Simulation summary

MACE-MPA-0 (machine-learned potential) predicts that Al3BN3Sb [P3m1] (remark: doubtful: the cell is unstable against strain in DFT) has an elastic constant C44 of 4.08 GPa and a Poisson's ratio (Hill) of 0.398.

DFT-HSE06 predicts that NaLi2VS2Se2 [Cmm2] has a computed band gap of 2.7 eV.

Experimentally, RhGa (Pm-3m) has a volume of 13.55 Å³/atom (diffraction). SOGGA11 predicts that B2 RhGa has a mean atomic volume of 14 Å³/atom.

optPBE-vdW gives Ge7Si5C2 [R3m] a ΔHf of 0.4 eV per atom.

HISS gives TiNbRu3Al [Amm2] a computed band gap of 0.0 eV.

PET-OMat-S (machine-learned potential) predicts that La2Ga2Te3Se [Pm] has a ΔHf of -1.2 eV per atom.

SOGGA11 predicts that ZrTi2Co6Ge3 [Immm] has an electronic density of states near the Fermi level (within about 0.4 eV) of 0.592 states/eV per atom, a spin polarisation of the electronic states near the Fermi level of -7.20 % and a largest local spin magnetic moment μ_spin of 1.024 μB.

PET-OMat-S (machine-learned potential) gives LaCaNi4In2 [P-6m2] a ΔHf of -0.3 eV per atom.

r²SCAN+D3(BJ)+SOC gives La4GePTe2 [P2/m] a mean atomic volume of 31 Å³/atom.

Stillinger-Weber (force field) gives CdHg2Zn2Te5 [R3m] an elastic constant C44 of 14.87 GPa, a Poisson's ratio (Hill) of 0.331, a longitudinal wave velocity of the polycrystalline aggregate of 3.247 km s⁻¹, a shear sound speed (polycrystalline) of 1.631 km s⁻¹ and a θD from the mean sound velocity of 172.5 K.

HSE12s predicts that Ge3HfO8 [P2/m] has a computed smallest direct gap of 3.863 eV.

DFT-r2SCAN predicts that LuNiSiN [P4/nmm] has a 300 K lattice-scattering resistivity in the basal plane of 25.99 micro-ohm cm, a phonon-limited resistivity along the c axis at 300 K of 27.84 micro-ohm cm, an electron-phonon coupling strength λ of 0.325 and an electron mean free path at 300 K of 7.830 nm.